DFT results

## tetragonal CdCo$_{3}$O$_{4}$ (P$\bar{4}$m2, #115)
rev-vdW-DF2 results
remark: not the ground state
net magnetization: 1.0 μB/atom

## hexagonal Ag$_{2}$CoSn (P6$_{3}$/mmc, #194)
HSE06 hybrid DFT results
remark: doubtful: the run may have ended in a false, metastable or unconverged electronic or spin state
net magnetization: 0.5 μB/atom

## K3CrMo2O6 (C2/m)
vdW-DF-C09 results
remark: not the ground state
net magnetization: 0.2 μB/atom

## monoclinic FeCo$_{4}$Pd (P2/m, #10)
r2SCAN meta-GGA results
net magnetization: 1.8 μB/atom

## orthorhombic SrCuCrAs$_{2}$ (F222, #22)
r2SCAN meta-GGA results
net magnetization: 0.6 μB/atom

## rhombohedral NiSnF$_{6}$ (R$\bar{3}$, #148), -3% uniaxial strain along [0001]
r2SCAN+SOC results
net magnetization: 0.2 μB/atom

## Ni2In-type Fe$_{2}$Ge
DFT-LDA results
net magnetization: 1.0 μB/atom

## rhombohedral EuOH (R$\bar{3}$m, #166)
PBEsol+U results
net magnetization: 2.0 μB/atom

## rhombohedral Y$_{2}$FeZnO$_{6}$ (R$\bar{3}$, #148), on the lattice of La2FeZnO6
r2SCAN meta-GGA results
net magnetization: 0.4 μB/atom

## MnFePtGa (F-43m)
PBEsol+SOC results
net magnetization: 1.0 μB/atom

## orthorhombic BaCu$_{3}$O$_{4}$ (Cmmm, #65), +3% biaxial strain in the (010) plane, other dimensions held
r2SCAN meta-GGA results
net magnetization: 0.1 μB/atom

## monoclinic Cr$_{2}$InGaO$_{6}$ (Pm, #6)
WC results
net magnetization: 0.6 μB/atom

## rhombohedral BaCrF$_{6}$ (R$\bar{3}$m, #166)
WC results
net magnetization: 0.2 μB/atom

## cubic Ba$_{2}$IrPtO$_{6}$ (Fm$\bar{3}$m, #225)
HSE06 hybrid DFT results
remark: not the ground state
net magnetization: 0.3 μB/atom

## cubic ZrIrCoAl (F$\bar{4}$3m, #216), +2.4% biaxial strain in the (001) plane, other dimensions held
PBEsol+SOC results
net magnetization: 0.2 μB/atom

## monoclinic MgVO$_{2}$ (C2/m, #12), +2% uniaxial strain along [100], other dimensions held
HSE06 hybrid DFT results
net magnetization: 0.0 μB/atom

## rhombohedral vanadium ditelluride (VTe$_{2}$) (R3m, #160)
BEEF-vdW results
net magnetization: 0.3 μB/atom

## BaMnP (P4/nmm)
optB88-vdW results
net magnetization: 0.5 μB/atom

## Cu2NiSiO4 (P2/m), +1.6% uniaxial strain along [001], other dimensions held
AM05+U results
net magnetization: 0.2 μB/atom

## tetragonal CoPt$_{3}$ (I4/mmm, #139)
HSE06 hybrid DFT results
net magnetization: 0.9 μB/atom
observed: Co0.25Pt0.75 (Pm-3m): saturation moment per atom = 0.61 μB

## L10 MnPd, -2.25% uniaxial strain along [110], other dimensions held
HSE06 hybrid DFT results
net magnetization: 0.0 μB/atom

## LaTi2Mn3 (P4/mmm)
r2SCAN+SOC results
remark: doubtful
net magnetization: 1.0 μB/atom

## trigonal Co$_{3}$AlNi$_{2}$ (P3m1, #156)
HISS results
net magnetization: 1.2 μB/atom

## tetragonal CrCo$_{4}$ (I4/m, #87)
LDA (VWN) results
remark: doubtful
net magnetization: 0.8 μB/atom

## orthorhombic Mg$_{2}$ZnCu$_{2}$O$_{5}$ (Imm2, #44)
DFT (PBEsol) results
net magnetization: 0.2 μB/atom

## orthorhombic MnCoRuSn (Pmmm, #47)
HSEsol results
net magnetization: 1.3 μB/atom

## YCo2SiP (I4mm)
rev-vdW-DF2 results
net magnetization: 0.1 μB/atom

## monoclinic Mg$_{3}$VO$_{4}$ (P2/c, #13)
r2SCAN0 results
net magnetization: 0.0 μB/atom

## tetragonal LaMnGa (P4/nmm, #129)
PBEsol+SOC results
remark: not the ground state
net magnetization: 0.8 μB/atom

## trigonal MgCdMn$_{4}$Te$_{6}$ (P3m1, #156), on the lattice of MgCdZn4Te6
optB88-vdW results
net magnetization: 1.6 μB/atom

## tetragonal Gd$_{3}$HfO (P$\bar{4}$m2, #115)
HSE06 hybrid DFT results
net magnetization: 0.0 μB/atom

## L21 MnCo$_{2}$Al, +1.2% biaxial strain in the (111) plane
AM05 results
net magnetization: 1.0 μB/atom
observed: unstrained MnCo2Al (Fm-3m): saturation moment per atom = 1 μB